| formula | symmetry | case | theory | remark | result | measured |
|---|---|---|---|---|---|---|
| zirconium silicon sulfide (ZrSiS) | P4/nmm, tetragonal | - | SCAN | - | calculated gap between filled and empty levels 0.000 eV | - |
| 4H-niobium diselenide | - | 2D sheet, 3-layer | DFT-PBEsol | - | work function 5.63 eV | NbSe2 (P63/mmc): work function 5.9 eV |
| ordered In0.5Ga0.5P0.5Sb0.5 | R3m, rhombohedral | neutral missing In atom (VIn), 28-atom simulation cell | DFT-PBE | - | density of states within about 0.4 eV of the Fermi level 0.226 states/eV per atom | - |
| ordered Sn0.375Si0.125Ge0.5 | Cm, monoclinic | neutral missing Sn atom (VSn) (site 3 of 3), 32-atom simulation cell | hybrid DFT (HSE06) | - | calculated gap between filled and empty levels 0.000 eV | - |
| Ag5Li3 | P3m1, trigonal | Zn substituting for Ag (ZnAg) (site 4 of 5), 20% Zn doping | LAK | - | density of states within about 0.4 eV of the Fermi level 0.316 states/eV per atom | - |
| InLu2Pd2 | - | (100)-cut slab, film thickness ~8 Å, plane indexed on the ordered lattice, Sc replacing the outermost Lu atoms | DFT (LDA) | doubtful | density of states within about 0.2 eV of the Fermi level 0.741 states/eV per atom | - |
| SSeW | P-3m1, trigonal | 2D sheet, 1-layer | r2SCAN+rVV10 | doubtful | ionization potential 5.27 eV | - |
| LiNbO3-type lithium tantalate | - | - | DFT-PBE | - | calculated widest gap near the Fermi level 3.725 eV; calculated gap between filled and empty levels 3.725 eV | band gap 4.7 eV |